Mo4FeCoB4 in P4/m, -2% biaxial strain in the (110) plane by PBE -> V/N 10.2 Å³ per atom
cesium lead iodide Cs4PbI6 in #167 by PW91 -> V/N 54.4 Å³ per atom
ZrSnPt2S8 in C2/m by PBE -> V/N 22.4 Å³ per atom
indium gallium arsenide InGaAs2 in #156, -0.75% biaxial strain in the (11-20) plane by PET-MAD-S 1.6 (machine-learned potential) -> V/N 25.4 Å³ per atom
rock-salt TiN in Fm-3m by GFN1-xTB (tight binding) -> V/N 9.2 Å³ per atom; vs experimental value: volume = 9.49 Å³/atom (diffraction)
LiLaNb2O7 in I-4m2 by LDA -> V/N 12.8 Å³ per atom
titanium platinum cobalt silicide TiPt2CoSi4 in #6, +1.5% uniaxial strain along [010] by PBE -> V/N 14.7 Å³ per atom
CdSn3Te4 in P-43m by PBEsol -> V/N 42.0 Å³ per atom
Al5N2P2As in #119 by PBEsol -> V/N 16.1 Å³ per atom
In2Al2PBi3 in #25 by PBEsol -> V/N 31.3 Å³ per atom
Ge2ZrSiO6 in #25 by MACE-MPA-0 (machine-learned potential) -> V/N 13.0 Å³ per atom
CoVF5 in C2/c by PBE+U -> V/N 13.3 Å³ per atom
monoclinic Ga2O3, +4.5% uniaxial strain along [100] by PBEsol -> V/N 10.8 Å³ per atom; vs experimental value: unstrained Ga2O3 (C2/m): volume = 10.44 Å³/atom (273 K, diffraction)
Na2BaMgP2O8 in #164 by SevenNet-0+D3(BJ) (machine-learned potential) -> V/N 12.3 Å³ per atom; vs experimental value: Na2BaMgP2O8 (P-3): volume = 12.17 Å³/atom (diffraction)
magnesium zinc oxide MgZnO2 in #122 by PW91 -> V/N 12.2 Å³ per atom
intermetallic Sc2Nb2Al3 in #191 by PET-MAD-S 1.6 (machine-learned potential) -> V/N 18.2 Å³ per atom
In2Al5As5Sb2 in R3m, -2% biaxial strain in the (0001) plane by PBE -> V/N 26.2 Å³ per atom
intermetallic Co2PdNi3 in #156, -4.5% biaxial strain in the (0001) plane by PBEsol -> V/N 10.5 Å³ per atom
intermetallic Y3Ga8 in #71 by r2SCAN -> V/N 19.9 Å³ per atom
PdRuNi2Ge2Si2 in #6, at 5 GPa by PET-OMat-S (machine-learned potential) -> V/N 13.5 Å³ per atom
AlB7N8 in #44, at 3 GPa by MACE-MPA-0+D3(BJ) (machine-learned potential) -> V/N 9.1 Å³ per atom
Cd3SSe2 in I-4m2 by revPBE+D3(BJ) -> V/N 27.6 Å³ per atom
W2MoGe2Si4 in #8, -1.5% uniaxial strain along [010] by PBEsol -> V/N 13.7 Å³ per atom
intermetallic NbAu2 in #191, at 3 GPa by PBEsol -> V/N 16.6 Å³ per atom; vs experimental value: NbAu2 (P6/mmm) at ambient pressure: volume = 16.89 Å³/atom (diffraction)
barium aluminum titanium oxide BaAl2TiO6 in #123 by rigid-ion Morse (force field) -> V/N 10.7 Å³ per atom
In2Ga2P3As in #160, -1.5% biaxial strain in the (0001) plane by PET-OMat-S+D3(BJ) (machine-learned potential) -> V/N 23.0 Å³ per atom
Ge3SiO8 in #10, -1.6% uniaxial strain along [001] by PET-OMat-S (machine-learned potential) -> V/N 9.2 Å³ per atom
scandium gallium aluminum phosphide ScGaAl2P4 in #123 by GFN1-xTB (tight binding) -> V/N 17.1 Å³ per atom
tungsten molybdenum carbide WMoC2 in #25 by PBEsol -> V/N 10.3 Å³ per atom
Bi2O3 in P-3m1 by PBE -> V/N 16.2 Å³ per atom; vs experimental value: Bi2O3 (P-421c): volume = 16.88 Å³/atom (diffraction)
Pb2TeS in P4/mmm by MACE-MPA-0 (machine-learned potential) -> V/N 27.7 Å³ per atom
intermetallic MgZr in #187 by PBE -> V/N 22.3 Å³ per atom